r2SCAN meta-GGA predicts that Au2SnSb (R3m, No. 160) has a V/N of 24 Å3/atom.

HSE06 hybrid DFT predicts that In4AlAs5 (R3m) has a V/N of 27 Å3/atom.

r2SCAN meta-GGA gives ScNbCo4 (F-43m) (+1% biaxial strain in the (110) plane) a V/N of 13 Å3/atom.

PBEsol+D3(BJ) gives alpha-O (C2/m) a V/N of 18 Å3/atom.

r2SCAN meta-GGA predicts that magnesium metasilicate (MgSiO3) (R32, No. 155) has a V/N of 9 Å3/atom. In experiments on MgSiO3 (Pbca), the volume is 10.42 Å³/atom (diffraction).

DFT (PBEsol) predicts that CoNiZn2 (P4/mmm) has a V/N of 11 Å3/atom.

PET-OMat-S (machine-learned potential) gives delta-AuSn (P63/mmc) a V/N of 24 Å3/atom. In experiments on it, the volume is 22.35 Å³/atom (diffraction).

MACE-MPA-0 (machine-learned potential) predicts that LuWO4 (P2/c) (+0.8% biaxial strain in the (010) plane) has a V/N of 12 Å3/atom.